[DFT (PBE)] AlTaO4 [Cmmm], +2% biaxial strain in the (100) plane: energy relative to the unstrained structure = 13.57 meV atom⁻¹, mean biaxial stress (tension positive) = 10.16 GPa
[EAM (force field)] hcp Ru [P63/mmc], at 16 GPa: volume per atom = 13.3 Å3/atom; vs observed: Ru (P63/mmc) at ambient pressure: volume = 13.57 Å³/atom (diffraction)
[B3LYP] Cu2InGaO4 [P2/m]: calculated minimum vertical band gap = 2.688 eV
[DFT (PBEsol)] GeSi6C [P1], in the unit cell of SnSi6C: average nearest-neighbor distance = 2.167 Å, average Ge-site bond length (4 nearest neighbors) = 2.458 Å
[DFT (PBEsol)] Ti2Mo2CN [Imm2], biaxial ε_∥ = +0.8%, (100) plane: density of states within about 0.2 eV of the Fermi energy = 0.735 states/eV per atom, energy relative to the unstrained structure = 2.359 meV atom⁻¹, mean biaxial stress (tension positive) = 3.915 GPa
[PET-MAD-S 1.6 (machine-learned potential)] Zr3Cu2Zn [Fd-3m], at 9 GPa: volume per atom = 16.1 Å3/atom
[PBE+D3(BJ)] TaTe2 [R-3m] (remark: without LO-TO splitting): ω_max(Γ) = 221 cm-1
[DFT (PBEsol)] PbCl2, sheet, in the unit cell of PbBr2 (remark: without LO-TO splitting): ω_max(Γ) = 176 cm-1